Simulation summary

vdW-DF-C09 run on MgZnTe2 (No. 26), +2.4% (100) biaxial strain finished: strain energy = 7.905 meV atom⁻¹, mean biaxial stress (tension positive) = 1.661 GPa
DFT (PBEsol) run on AlB4N5 (Imm2) finished: formation enthalpy = -1.22 eV per atom
DFT (PBEsol) run on Ba2Ag2Cd2S5 (No. 12) (remark: doubtful) finished: low-frequency dielectric constant = 15.8
PET-OMAD-S (machine-learned potential) run on MgZn3S3Se (Amm2), -2% biaxial strain in the (001) plane finished: average volume per atom = 20.5 A^3/atom
mBEEF run on BaSrCaFeSe6 (No. 216) finished: formation enthalpy = -1.07 eV per atom
SevenNet-l3i5+D3(BJ) (machine-learned potential) run on HfSn3O8 (P-4m2), -0.5% uniaxial strain along [001] finished: strain energy = 0.131 meV atom⁻¹, tension-positive uniaxial stress = -0.597 GPa
TASK run on SnGeSe4 (No. 112) finished: average electron effective mass = 0.22 mₑ
PBEsol+SOC run on HfPdIn2 (P4/mmm) finished: average volume per atom = 18.9 A^3/atom
DFT-LDA run on GaAl2N3 (No. 119), -2% (001) biaxial strain finished: calculated Eg = 3.07 eV [experiment: GaAl2N3 (alloy, P63mc): band gap 4.87 eV (film, optical transmittance and reflectance)]
r2SCAN meta-GGA run on Hf2CSb (R-3m) finished: average volume per atom = 17.6 A^3/atom
HSE06 hybrid DFT run on AgSi2P3 (No. 44) finished: calculated minimum direct band gap = 0.381 eV
DFT-LDA run on BeZn3S4 (P-43m), -0.8% uniaxial strain along [001] finished: strain energy = 0.252 meV atom⁻¹, tension-positive uniaxial stress = -0.583 GPa
r2SCAN meta-GGA run on CdZn5S4Te2 (No. 8) (remark: without LO-TO splitting) finished: ω_max(Γ) = 314 cm⁻¹
HSE06 hybrid DFT run on Pb2GeSiTe8 (No. 12) finished: average volume per atom = 34.5 A^3/atom
HSE06 hybrid DFT run on V2B3 (No. 63), -2% (001) biaxial strain finished: D(E) averaged from about 0.2 eV below to about 0.2 eV above EF = 0.282 states/eV per atom, strain energy = 15.74 meV atom⁻¹, mean biaxial stress (tension positive) = -16.22 GPa
PET-OMAD-S (machine-learned potential) run on Al2GeSe (No. 122) finished: lowest optical phonon frequency at Γ (imaginary shown as negative) = 72.94 cm⁻¹, direction-averaged lattice contribution to the thermal conductivity at 300 K = 17.70 W m-1 K-1, κ_lat ⊥ c at 300 K = 18.49 W m-1 K-1, lattice thermal conductivity in the c direction at 300 K = 16.13 W m-1 K-1, directionally averaged lattice thermal conductivity at 300 K without isotope scattering = 18.40 W m-1 K-1
DFT (PBEsol) run on HfTiPd4Al2 (No. 187) finished: bulk modulus K = 166 GPa
DFT (PBEsol) run on sodium sulphate (Na2SO4) (No. 121) finished: average volume per atom = 16.1 A^3/atom [experiment: Na2SO4 (Cmcm): volume 12.57 Å³/atom (diffraction)]
MS2 run on MgHg3Se4 (No. 221) (remark: doubtful: it includes the strain energy of another functional's geometry) finished: formation energy referenced to the Fm-3m phases of MgSe and HgSe = 15.65 meV atom⁻¹
PET-OMat-S (machine-learned potential) run on TaCrN (No. 129), at the lattice parameters of ZrCrN finished: lowest optical phonon frequency at Γ (imaginary shown as negative) = 86.22 cm⁻¹
rVV10 run on TiHfPtSe6 (No. 149) finished: formation enthalpy = -0.84 eV per atom
M05-2X run on SiGe (No. 156), +3% (0001) biaxial strain finished: calculated Eg = 2.32 eV [experiment: Si0.5Ge0.5 (alloy, amorphous): optical gap 1.45 eV (film, hydrogenated a-Si,Ge:H, about 50 at.% Ge, glow discharge, Tauc plot)]
DD-RSH-CAM+SOC run on Sr2La2Ag2Se5S (C2/m) finished: calculated Eg = 2.12 eV
r2SCAN meta-GGA run on Ba2OsBiO6 (No. 148), ε_[1-100] = -1.5%, uniaxial (remark: not the ground state; doubtful: the cells may differ in a second way, such as a distortion that only some of them made, so their differences needn't come from the stated change) finished: strain energy = 0.084 meV atom⁻¹, tension-positive uniaxial stress = -0.439 GPa
HSE06 hybrid DFT run on AlBN2 (No. 7), ε_[001] = +1%, uniaxial finished: calculated minimum direct band gap = 4.452 eV
r2SCAN+SOC run on La2Cr2O3S2 (No. 139) (remark: not the ground state) finished: net magnetization = 0.89 μB/atom
DFT (PBEsol) run on Hf4Si3Ge (No. 6) finished: longitudinal acoustic velocity (polycrystalline average) = 5.140 km s⁻¹, aggregate shear-wave velocity VS = 2.986 km s⁻¹, elastic-constant Debye temperature TD = 384.0 K
LAK run on BaCa2Si6 (No. 148) (remark: doubtful: it includes the strain energy of another functional's geometry) finished: formation energy referenced to the P-3m1 phases of BaSi2 and CaSi2 = 19.77 meV atom⁻¹
DFT (PBEsol) run on ScTiPtGa (P4mm) finished: direction-averaged ρλ = 12.87 10⁻¹⁶ Ω m², basal-plane ρλ = 13.95 10⁻¹⁶ Ω m², ρλ along the c-axis = 11.13 10⁻¹⁶ Ω m², Poisson's ratio (Voigt–Reuss–Hill average) = 0.300, longitudinal acoustic velocity (polycrystalline average) = 4.812 km s⁻¹, aggregate shear-wave velocity VS = 2.570 km s⁻¹
HISS run on TaPt (No. 51) finished: average volume per atom = 16.0 A^3/atom
TPSS run on Fr2MoOBr5 (No. 107), at the lattice parameters of Fr2MoOCl5 finished: highest spin magnetic moment among all atomic sites = 0.824 μ_B
SG4 run on K3F2Br (No. 71) (remark: without LO-TO splitting) finished: ω_max(Γ) = 217 cm⁻¹